Simulation summary

PBEsol predicts that the L10 GaTi(110) surface (21.6 Å thick layer) has an E$_{surf}$ of 1.63 J/m^2.

PBEsol gives Zr2NbC2N (space group P-3m1) a unit cell dimension a of 3.230 Å, a c-axis length of 7.857 Å, a D$_{calc}$ of 7.331 g/cm^3, a nearest-neighbor distance averaged over all atoms of 2.269 Å and a minimum interatomic distance of 2.254 Å.

optB86b-vdW predicts that fcc elemental ruthenium has an electronic DOS in a window of about ±0.2 eV centered on the Fermi energy of 1.055 states/eV per atom and an average Fermi velocity of 6.963 10⁵ m/s.

PW91 gives a (110)-oriented film of indium monophosphide (approx. thickness 8 Å, As instead of the outermost P) a conduction band minimum below the vacuum level of 3.83 eV.

PBE gives titanium orthosilicate (space group Cmmm) an E$_f$ of -2.76 eV per atom.

PBE gives the (001) surface of NaH (space group Fm-3m) (12.0 Å film) (remark: doubtful: it includes the strain energy of another functional's geometry) an E$_{surf}$ of 0.19 J/m^2.

PBEsol predicts that a (11$\bar{2}$0)-oriented film of thallium bismuth ditelluride (slab thickness of about 11 Å) has a unit cell dimension a of 7.795 Å, a lattice parameter b of 8.122 Å, a nearest-neighbor distance averaged over all atoms of 3.098 Å and a thickness d from the bottommost to the topmost atom of 8.984 Å.

PBE predicts that the alpha-elemental iron(111) surface (11.3 Å thick layer) has a vacuum work function of 3.97 eV. In the lab, it shows a work function of 4.3 eV (single crystal, (111) face).

PBE0 gives a Bi-for-S substitution in wurtzite cadmium monosulfide (1/18 substitution) (remark: doubtful) a calculated largest spacing between adjacent energy levels near the Fermi level of 1.210 eV. Experimentally, undoped CdS (P63mc) has a band gap of 2.4 eV (295 K).

CHGNet 0.3.0 (machine-learned potential) gives the calcium subnitride(11$\bar{2}$0) surface (space group R$\bar{3}$m) (5.3 Å thick layer) an E$_{surf}$ of 0.60 J/m^2.

HSE06 predicts that SnSi$_2$CGe$_2$ (space group P3m1) has a calculated energy of the lowest unoccupied state relative to the highest occupied state of 0.079 eV.

r2SCAN+rVV10 predicts that a sheet of CoC2N2S2 (space group C2/m) (2 layers) has a nearest-neighbor distance averaged over all atoms of 1.400 Å, a thickness d from the bottommost to the topmost atom of 8.773 Å and a mean interlayer d-spacing of 5.763 Å.

LDA predicts that Mg substituting for Si (site 1 of 8) in Ge2Si4C (space group Cm) (1 in 16) has a unit cell dimension a of 12.32 Å, a lattice parameter b of 3.516 Å, a c-axis length of 11.21 Å, a mean distance between the dopant and the closest atom of 2.081 Å and a volume change per atom of 0.925 %.

MS2 predicts that the SnCu$_3$(0001) surface (space group P6$_3$/mmc) (6.4 Å thick layer) has a vacuum work function of 4.65 eV.

RPBE predicts that the PbCa$_2$F$_6$(10$\bar{1}$0) surface (space group P$\bar{3}$m1) (7.0 Å thick layer) (remark: doubtful: it includes the strain energy of another functional's geometry) has an E$_{surf}$ of 0.56 J/m^2.

PBE predicts that monoclinic copper germanium sulphide (space group Cc) has a unit cell dimension a of 6.492 Å, a lattice parameter b of 11.31 Å, a c-axis length of 6.535 Å, a D$_{calc}$ of 4.335 g/cm^3, a nearest-neighbor distance averaged over all atoms of 2.275 Å and a conventional unit-cell parameter β of 109.2 °. When it is measured, a = 6.439, b = 11.316, c = 6.416 Å (powder XRD, on the paper's own axes) and the density is 4.413 g/cm³ (monoclinic, calculated from X-ray cell).

rigid-ion Morse (force field) predicts that Zn$_2$MgO$_3$ (space group Cmc2$_1$) has a V/N of 11.8 A^3/atom.

r2SCAN gives an ultrathin sheet of Bi$_4$Sb$_2$STe$_8$ (space group C2/m) (1 layer thick) a conduction band minimum below the vacuum level of 4.36 eV.

PBE+D3 gives a Na-for-Mg substitution (next to 6 Br) in Mg$_2$Br$_3$I (space group P3m1) (1/8 substitution) (remark: doubtful: the moment doesn't fit the electron count, so bands are partly filled on this k-mesh) a total spin magnetic moment of the cell of 0.555 Bohr magnetons and a maximum site-projected spin moment of 0.071 Bohr magnetons.

LDA gives the AlBN$_2$(11$\bar{2}$0) surface (space group P3m1) (7.1 Å thick layer) (remark: doubtful: it includes the strain energy of another functional's geometry) an E$_{surf}$ of 1.34 J/m^2.

r2SCAN predicts that an ultrathin sheet of 1T-PtSSe (thickness of 2 layers) (remark: doubtful) has a conduction band minimum below the vacuum level of 5.49 eV.

r2SCAN+D4 predicts that Se substituting for Cl in CsHClF (space group Ima2) (1 in 8) has a calculated largest spacing between adjacent energy levels near the Fermi level of 3.008 eV and a calculated energy of the lowest unoccupied state relative to the highest occupied state of 1.122 eV.

r2SCAN+D3(BJ)+SOC predicts that an ultrathin sheet of Sn$_2$TaS$_3$Se$_3$ (space group Cm) (1 layer thick) (remark: doubtful: it includes the strain energy of another functional's geometry) has an E$_f$ of -0.59 eV per atom.

SevenNet-0 (machine-learned potential) gives a neutral vacant N site in ScGaN$_2$ (space group P$\bar{4}$m2) (pure-element reservoirs, 32-atom supercell) a defect formation energy of 3.38 eV.

PET-MAD-S 1.6 (machine-learned potential) gives PbHfSi$_4$N$_8$ (space group R3m) a VRH shear modulus G of 96.29 GPa, a VRH-averaged elastic modulus E of 243.3 GPa, an elastic constant C$_{11}$ of 398.5 GPa, an elastic constant C$_{12}$ of 165.4 GPa, an elastic constant C$_{13}$ of 84.72 GPa and an elastic constant C$_{33}$ of 199.8 GPa.

PBE gives rock salt sodium fluoride (space group Fm$\bar{3}$m) a maximum phonon frequency at Γ (simulation cell) of 274.5 1/cm.

HSE06 gives La$_8$O$_4$SeS$_7$ (space group P1) (remark: doubtful: it includes the strain energy of another functional's geometry) a formation energy referenced to the P21/c phases of La$_2$OSe$_2$ and La$_2$OS$_2$ of 5.499 meV per atom.

PBE+D3(BJ) predicts that an ultrathin sheet of Sb$_4$Se$_3$Te$_3$ (space group Pm) (1 layer thick) has an E$_f$ of -0.08 eV per atom.

PET-OMat-S (machine-learned potential) predicts that AlGaNAs (space group P3m1) has an E$_f$ of -0.35 eV per atom.

PBE gives the Ga$_2$Li$_3$(0001) surface (space group R$\bar{3}$m) (18.4 Å thick layer) a vacuum work function of 4.26 eV.

HSE06 gives the BiRbO$_2$(001) surface (space group C2/c) (7.6 Å thick layer) a calculated direct band gap of 3.085 eV.

PBE gives the FeMn(110) surface (space group P4/mmm) (3.4 Å thick layer) (remark: doubtful) a vacuum work function of 3.82 eV.